Calculated properties

We ran HSE on orthorhombic perovskite MgGeO3 and found that its theoretical smallest valence-to-conduction band gap at the same k-point is 4.985 eV. When MgGeO3 (Pbca) is measured, the optical gap is 5.68 eV (polycrystal, 295 K, diffuse reflectance).

We ran HSE on InAl4N2P3 (R3m) (+1% (0001) biaxial strain) and found that its theoretical smallest valence-to-conduction band gap at the same k-point is 0.684 eV, its strain-induced change in total energy is 2.371 meV/atom and its average in-plane normal stress (+ tensile, − compressive) is 2.196 GPa.

We ran HSE on Zn2SnSe4 (I-4) and found that its theoretical smallest valence-to-conduction band gap at the same k-point is 1.767 eV.

We ran DSH on Sr2AuAsO6 (C2/m) and found that its theoretical smallest valence-to-conduction band gap at the same k-point is 4.329 eV.

When Y2Zr2O7 (C2/m) is calculated with HSE, the theoretical smallest valence-to-conduction band gap at the same k-point is 6.089 eV.

We ran B1WC on ZnIn2CdF6 (P4/mmm) (under 3 GPa) and found that its theoretical smallest valence-to-conduction band gap at the same k-point is 3.933 eV.

When CB4Cl6O (R3m) is calculated with B1WC, the theoretical smallest valence-to-conduction band gap at the same k-point is 5.436 eV.

We ran r²SCAN0 on Na4UO5 (I4/m) (uniaxial ε_[001] = +2.25%, ε⊥ = 0) and found that its theoretical smallest valence-to-conduction band gap at the same k-point is 5.118 eV.

We ran GLLB-SC on C12H4P2Se2 (P-1) and found that its theoretical smallest valence-to-conduction band gap at the same k-point is 1.507 eV.

We ran SG4 on Cs2ScAlF4Cl4 (I4/mmm) (in the unit cell of Rb2ScAlF4Cl4) and found that its theoretical smallest valence-to-conduction band gap at the same k-point is 4.627 eV.

We ran r²SCAN+D3(BJ)-ATM on C10H6Cl2N2S2 (P-1) (under 2 GPa) and found that its theoretical smallest valence-to-conduction band gap at the same k-point is 2.483 eV.

We ran optB88-vdW on Ag2MgSiO4 (I-4) (under 8 GPa) and found that its theoretical smallest valence-to-conduction band gap at the same k-point is 1.204 eV.